We ran MS1 on tetragonal PbSnS2 (P4/mmm, No. 123) and found that its calculated band gap Eg is 0.00 eV. When PbSnS2 (Pnma) is measured, the optical gap is 1.05 eV.
We ran HISS on rhombohedral YZnAsO (R-3m, No. 166) and found that its calculated band gap Eg is 1.72 eV. When YZnAsO (P4/nmm) is measured, the band gap is 1.9 eV (optical).
We ran PBEsol on Au5Ag2 (C2/c) and found that its calculated band gap Eg is 0.00 eV.
When tetragonal Ti4IrRh (P4/mmm, No. 123) is calculated with HSEsol+SOC, the calculated band gap Eg is 0.00 eV.
We ran WC on monoclinic Cd3HgMg4S2Se6 (Cm, No. 8) and found that its calculated band gap Eg is 0.93 eV.
When trigonal PbSn2S3(11-20) surface (P-3m1, No. 164) (6.1 Å film) is calculated with HSE06, the calculated band gap Eg is 0.00 eV.
When the (010) face of orthorhombic MgTe2 (magnesium ditelluride) (Pnnm, No. 58) (17.6 Å film) is calculated with PBEsol, the calculated band gap Eg is 0.61 eV.
We ran PBEsol on trigonal LaYGa2Al2 (P-3m1, No. 164) and found that its calculated band gap Eg is 0.00 eV.
When tetragonal Mg2CdN2 (I4/mmm, No. 139) is calculated with LDA, the calculated band gap Eg is 0.00 eV.
We ran HSE06 on the (110) surface of Co2Pt2Cu (Imm2) (8.5 Å film) and found that its calculated band gap Eg is 0.00 eV.
When rhombohedral MgCd4S5 (R3m, No. 160) is calculated with HSE06, the calculated band gap Eg is 2.39 eV.
We ran HSE06 on the (11-20) surface of NiCu2Al (R3m) (5.2 Å film) and found that its calculated band gap Eg is 0.00 eV.